Within r2SCAN meta-GGA, Au2AgGa (P4/mmm) is found to have an average interband ε₂ between 800 and 2500 nm of 26.
Rh8Eu3B6 (Fmmm, No. 69) was studied in r2SCAN meta-GGA, where its shortest Rh–B distance equals 2.12 Å, its shortest Eu–B distance equals 2.99 Å and its nearest-neighbour spacing d(Eu–Eu) equals 3.10 Å.
Experiment gives C4H5O2N3 (P21) a volume of 9.91 Å³/atom (170 K, diffraction). C4H5O2N3 (P2_1, No. 4) was studied in r2SCAN+rVV10, where its volume equals 8 A^3/atom.
RuAg3F7 (Cm, No. 8) was studied in r2SCAN meta-GGA, where its E_form equals -1.5 eV/atom.
Within HSE06 hybrid DFT, SrSmCuSe3 (Cmcm) (remark: 4f levels left out) is found to have a computed smallest direct gap of 2.06 eV.
Within r2SCAN+U+rVV10, MnCeCl6 (C2/m, No. 12) is found to have a hole density-of-states effective mass of 3.0 m_e, a VB effective density of states at room temperature of 1.3e+20 cm^-3, an E(VB) − E(VB−1) in the spin channel of the valence-band maximum of 0.36 eV and an energy distance to the opposite-spin VBM of 0.82 eV.
Within r2SCAN meta-GGA, AuY4Te (Pnma, No. 62) is found to have an average Bader charge of Y of 1.15 e, an average Bader charge of Au of -2.75 e and an average Bader charge of Te of -1.84 e.
Al5Au2La (Immm, No. 71) was studied in r2SCAN meta-GGA, where its ε″ (interband, 3 eV) equals 19 and its ε″ (interband, 5 eV) equals 6.1.
SrCu12 (I4/mmm) was studied in r2SCAN meta-GGA, where its absorption cross section per unit volume of a small sphere in water from 400 to 700 nm equals 23 μm²/μm³ and its absorption cross section per unit volume of a small sphere in water from 700 to 1350 nm equals 3.0 μm²/μm³.
Recoil-free γ-ray resonance absorption by antimony-121 in RbFrSb3 (Fmmm, No. 69) was studied in r2SCAN+rVV10, where its average Mössbauer isomer shift (IS) referenced to InSb equals -1.07 mm/s.
Within r2SCAN meta-GGA, Ni6La2B (R-3m, No. 166) is found to have a La 5d contribution to N(EF) in states per eV per La atom of 0.16, a La 4f contribution to N(EF) in states per eV per La atom of 0.032, a Ni 3d contribution to N(EF) in states per eV per Ni atom of 0.25 and a B 2p contribution to N(EF) in states per eV per B atom of 0.42.
Within r2SCAN meta-GGA, BaRuIrSi2 (I-4m2) is found to have a Si 3p electron count per atom (filled states) of 2.9 and an occupied Si 3p band centre relative to EF of -3.34 eV.
Within r2SCAN meta-GGA, Sr2Ag3AuIn4 (P-4m2) is found to have a mean Bader atomic volume of strontium of 21.1 Å³, a mean Bader atomic volume of silver of 26.4 Å³, a mean Bader atomic volume of gold of 28.9 Å³ and a mean Bader atomic volume of indium of 25.8 Å³.
Within r2SCAN+rVV10, PdTa2Te5 (Cmcm, No. 63) is found to have a magnitude of the Ta quadrupole coupling constant of 683 MHz and a highest zero-field quadrupole resonance frequency of the Ta nuclei of 145 MHz.
Within r2SCAN with spin–orbit coupling, ZnSrF4 (Cmc2_1, No. 36) is found to have a valence-band spin splitting of 0.00 meV and a conduction-band spin splitting Δc of 0.00 meV.
PtAu2Zn8 (C2/m) was studied in r2SCAN meta-GGA, where its width of the energy range where the principal components of Re ε differ in sign equals 0.00 eV and its average interband ε₂ between 800 and 2500 nm equals 46.
La2Ni3OsSi4 (P-4m2) was studied in r2SCAN meta-GGA, where its La 5d contribution to N(EF) in states per eV per La atom equals 0.55, its La 4f contribution to N(EF) in states per eV per La atom equals 0.056, its Ni 3d contribution to N(EF) in states per eV per Ni atom equals 0.25, its Os 5d contribution to N(EF) in states per eV per Os atom equals 0.48 and its Si 3p contribution to N(EF) in states per eV per Si atom equals 0.23.
CdPd5As (P4/mmm, No. 123) was studied in r2SCAN meta-GGA, where its Pd 4d contribution to N(EF) in states per eV per Pd atom equals 0.19, its Cd 4d contribution to N(EF) in states per eV per Cd atom equals 0.016, its As 4s contribution to N(EF) in states per eV per As atom equals 0.048 and its As 4p contribution to N(EF) in states per eV per As atom equals 0.40.
Within r2SCAN+rVV10, BeHCl (Cmc21) is found to have a hole density-of-states effective mass of 4.5 m_e, a VB effective density of states at room temperature of 2.4e+20 cm^-3 and a splitting of the top two valence bands of 0.00 eV.
GaCa5Cl5 (C2/m, No. 12) was studied in r2SCAN+rVV10, where its computed band gap Eg equals 0.6 eV.
Within r2SCAN meta-GGA, Hf6Al7 (R-3m) is found to have a real part of the dielectric constant at a wavelength of 633 nm of -2.6 and an ε″(633 nm) of 28.
Within r2SCAN+rVV10, EuCa2BaSb2O (I4mm, No. 107) is found to have a magnitude of ms(Eu) with SOC of 6.67 Bohr magnetons and a net spin magnetisation including spin-orbit coupling of 6.96 μB per formula unit.
Within r2SCAN meta-GGA, Rh2NdB2C (I4/mmm, No. 139) (remark: metallic, and in good metals electrons carry most of the heat) is found to have a ratio of bulk modulus to shear modulus of 3.17, a longitudinal sound velocity of 5.91 km s⁻¹, a shear sound velocity of 2.79 km s⁻¹, an average sound velocity of 3.13 km s⁻¹, a θ_Debye of 400 K and a minimum phonon thermal conductivity of 1.2 W/(m·K).
Within r2SCAN meta-GGA, Y2Zn3Si (Pmc21) (remark: metallic, and in good metals electrons carry most of the heat) is found to have a ratio of bulk modulus to shear modulus of 1.40, a longitudinal sound velocity of 5.32 km s⁻¹, a shear sound velocity of 3.22 km s⁻¹, an average sound velocity of 3.56 km s⁻¹, a θ_Debye of 393 K and a minimum phonon thermal conductivity of 0.90 W/(m·K).
SnRh2Sc6 (Immm, No. 71) was studied in r2SCAN meta-GGA, where its average interband ε₂ between 800 and 2500 nm equals 38.
Within r2SCAN meta-GGA, Au8Zn2Al (C2/m) is found to have a perceptual lightness L* of 87, a CIE a* of 0.00, a b* value of 8 and a CIE 1976 a,b chroma of 8.
Within r2SCAN+U, Li4NiCo3P4O16 (Pm, No. 6) is found to have a zz component of the Ni electric-field-gradient tensor in its principal axis system of -0.98 ×10²¹ V/m², a ηQ(Ni) of 0.14, a magnitude of the Ni quadrupole coupling constant of 3.83 MHz and a highest zero-field quadrupole resonance frequency of the Ni nuclei of 1.92 MHz.
NpPdNa2O6 (R-3, No. 148) was studied in r2SCAN shifted to the HSE06 gap, where its n(E ⊥ c) at 589 nm equals 2.86 and its refractive index n in the crystallographic c direction at λ = 589 nm equals 2.79.
Within r2SCAN meta-GGA, Ir6RuV3 (P2_1/m, No. 11) is found to have a Ru atomic magnetic moment μ(Ru) of -0.07 Bohr magnetons.
ZnCo4Ta (F-43m, No. 216) was studied in r2SCAN meta-GGA, where its reflectance dip wavelength equals 420 nm and its R at the reflectance dip equals 51 %.
Within r2SCAN shifted to the HSE06 gap with spin–orbit coupling, IrSe2F (R3m, No. 160) is found to have a computed onset energy in excess of the band gap Eg of 0.27 eV, an optical absorption edge at 10 μm⁻¹ (direct transitions only) of 2.44 eV, a direct contribution to the absorption coefficient at 589 nm of 0.00 per μm and a limiting efficiency of a 0.5-micrometre-thick solar cell based on the direct absorption spectrum of 15.0 %.
Within r2SCAN meta-GGA, BaH4I2O10·2H2O (C2/c, No. 15) is found to have a compression modulus of 43 GPa.